ZnAlSbTe (R3m) | r2SCAN+rVV10 | net spin moment: 0.00 μB per atom
K₂SnNb₃O₈F (Cm) | r²SCAN | net spin moment: 0.00 μB per atom
Ca₂Cu (Pnma) | r²SCAN | electrical resistivity due to phonon scattering at 300 K in the direction of highest conductivity (r²SCAN plus any spin-orbit coupling correction): 15.38 μΩ cm
AuBr (F-43m) | Boltzmann transport at a constant relaxation time (r2SCAN's bands fitted to HSE06's, with spin-orbit coupling) | p-type conductivity mass at 300 K and a doping level of 10²⁰ cm⁻³: 0.83 m0 | CRTA Seebeck coefficient α at a p-type carrier density of 10²⁰ cm⁻³ and 300 K: 181 uV/K | peak σS² along the most favorable axis relative to σS² along the least favorable axis at equal n-type doping (300 K): 1.0 | best-to-worst-axis S²σ ratio at 300 K, at the hole concentration that maximizes the best-axis S²σ: 1.0 | n-type Fermi surface complexity factor N_v*K* at 10²⁰ cm⁻³ and 300 K: 0.6 | p-type N_v*K* at 300 K and a carrier density of 10²⁰ cm⁻³: 3.0
AlSiHSe (P-3m1), temperature: 300 | Boltzmann equation in r2SCAN+rVV10 | Tr(κ_L)/3 at 300 K from DFT (r2SCAN) and the Boltzmann transport equation: 6.67 W m⁻¹ K⁻¹ | mean fractional phonon linewidth ⟨Γ/ω⟩ at T = 300 K from vdW-corrected r²SCAN: 3.0 % | fraction of the phonon thermal conductivity carried by interband tunneling at 300 K (r2SCAN BTE): 4.18 %
YCo₂Si₂ (C2/m) | r²SCAN | formation energy: -0.62 eV atom⁻¹
Li₂TaNbO₄ (Pmma) | r²SCAN | volumetric mass density: 7.68 g/cm³ | signed distance to the hull of all other phases (positive above): -3 meV per atom | cohesive energy: 6.21 eV atom⁻¹
Sr₅Zr₂Ti₂NbN₁₀ (P4), wavelength: 1550, thickness: 10 | r2SCAN+rVV10, for the best-conducting or the mean polarisation | first plasmon energy E_p (best-conducting or mean polarisation): 1.01 eV
LaCoBN (P4/nmm) | r²SCAN | volume per atom: 12.8 A^3/atom
Ti₄ReOs₃ (Im-3m) | r²SCAN | volumetric mass density: 13.41 g/cm³ | signed distance to the hull of all other phases (positive above): 6 meV per atom | cohesive energy: 7.00 eV atom⁻¹ | density of states at the Fermi level: 0.44 per eV per atom
WS₂ (P6₃/mmc) | r2SCAN with independent particles and HSE06's gap, at long wavelengths | IPA birefringence Δn(0) in the static limit: 0.606 | long-wavelength refractive index (IPA): 3.38 [expt.: size of the birefringence = 1.31 (roughly, optically negative, for light of 1,550 nm, by spectroscopic ellipsometry, on exfoliated multilayer flakes), refractive index = 2.44 (layered, uniaxial, at 1550 nm, along c, spectroscopic ellipsometry)]
CdAu₂SiTe₄ (I-42m) | r2SCAN+rVV10 | volumetric mass density: 7.14 g/cm³ | cohesive energy: 3.08 eV atom⁻¹ | density of states at the Fermi level: 0.002 per eV per atom